First-principles data

SrHf7 in Pmm2, +1.5% biaxial strain in the (001) plane; GGA-PBE; volume 24.7 Å³ per atom
HfWO4 in Pc, +2% uniaxial strain along [001]; GGA-PBE; volume 11.0 Å³ per atom
Ge5Sn in P2/m, +2.4% biaxial strain in the (001) plane, other dimensions held; DFT-LDA; density of states within about 0.4 eV of the Fermi level 0.084 states/eV per atom
Zr2CoNiSi4 in Pm, -0.75% biaxial strain in the (001) plane; GGA-PBEsol; lattice constant a 5.148 Å; lattice constant b 3.664 Å; lattice constant c 6.145 Å; density 5.912 g/cm³; mean distance to the nearest neighbour 2.384 Å; shortest distance from Ni to its first shell of neighbours 2.277 Å
Ga2B2N3As in Pmm2, on the lattice of Al2B2N3As; DFT-LDA; computed smallest direct gap 1.209 eV
ordered PbS0.25Se0.75 in P4/mmm, -1.5% uniaxial strain along [001]; GGA-PBE; lowest optical phonon at the zone centre (negative if imaginary) -39.28 cm⁻¹
Ti3V5C4 in P3m1; PET-OMat-S (machine-learned potential); elastic constant C11 183.9 GPa; elastic constant C12 285.0 GPa; elastic constant C13 104.1 GPa; elastic constant C33 277.5 GPa; elastic constant C44 10.29 GPa
Co2CTe in Pmn2_1; MS2; density of states within about 0.2 eV of the Fermi level 0.646 states/eV per atom
Zn2SnGeO6 in R3; rigid-ion Morse (force field); lowest optical phonon at the zone centre (negative if imaginary) 133.5 cm⁻¹
Cd2HgS2Se in P3m1, +0.8% biaxial strain in the (0001) plane; GGA-PBE; lattice constant a 4.297 Å; lattice constant c 10.40 Å; density 5.678 g/cm³; mean distance to the nearest neighbour 2.603 Å; shortest distance from S to its first shell of neighbours 2.574 Å; longest distance from S to its first shell of neighbours 2.598 Å
RbKLa2Te4 in C2/m, +1% uniaxial strain along [001]; GGA-PBE; lattice constant a 16.96 Å; lattice constant b 4.727 Å; lattice constant c 8.287 Å; density 4.628 g/cm³; mean distance to the nearest neighbour 3.353 Å; shortest distance from K to its first shell of neighbours 3.634 Å
SiGe in Pmma, +3% biaxial strain in the (010) plane; MACE-MPA-0 (machine-learned potential) (remark: without LO-TO splitting); highest zone-center phonon frequency 375 cm⁻¹ [experimental value: Si0.5Ge0.5 (diamond-type random alloy, Fd-3m): highest zone-centre phonon 490 cm⁻¹ (film, 300 K, Raman scattering)]
ZrWN2 in P3m1, on the lattice of TiWN2; GGA-PBE; mean distance to the nearest neighbour 1.932 Å; mean distance from the Zr site to its 4 nearest neighbours 2.029 Å
In4GaAlN6 in Cm, +2% uniaxial strain along [001], other dimensions held; GGA-PBEsol; mean distance to the nearest neighbour 2.045 Å; shortest distance from N to its first shell of neighbours 1.933 Å; longest distance from N to its first shell of neighbours 2.190 Å
Ta2CN in C2/m; GGA-PBE; density of states within about 0.2 eV of the Fermi level 0.314 states/eV per atom
La2TiFeO6 in Amm2; r²SCAN; mean electron effective mass 0.85 electron masses
Y5Al3N8 in C2/m; HSEsol; computed smallest direct gap 2.046 eV
Be2YN2Cl in P-6m2, +0.8% biaxial strain in the (0001) plane; PET-OMat-S (machine-learned potential); energy relative to the unstrained cell 1.507 meV/atom; mean in-plane stress, positive in tension 2.539 GPa
rock-salt SrO in Fm-3m; B3LYP; computed smallest direct gap 5.435 eV [experimental value: smallest direct gap 5.79 eV (at X, at an unstated temperature, by optical measurements, on a single crystal)]
CeRu2Si2 in I4/mmm, -1.5% biaxial strain in the (001) plane; r²SCAN; volume 16.6 Å³ per atom [experimental value: unstrained CeRu2Si2 (I4/mmm): volume 17.15 Å³/atom (diffraction)]
PbCaCd2O4 in P4/mmm; MACE-MPA-0 (machine-learned potential); volume 15.6 Å³ per atom
Ba2LaNbSe6 in C2/m; PBE0@PBE; computed band gap 2.06 eV
ordered Ti0.5Hf0.5O2 in Cmmm; WC; formation energy -3.39 eV per atom [experimental value: HfTiO4 (orthorhombic alpha-PbO2 type, disordered, Pbcn): formation enthalpy -2034 kJ/mol (powder, 298 K, oxide-melt solution calorimetry with tabulated oxide enthalpies)]
ordered ZnSe0.5Te0.5 in P3m1; r²SCAN; lowest optical phonon at the zone centre (negative if imaginary) 47.98 cm⁻¹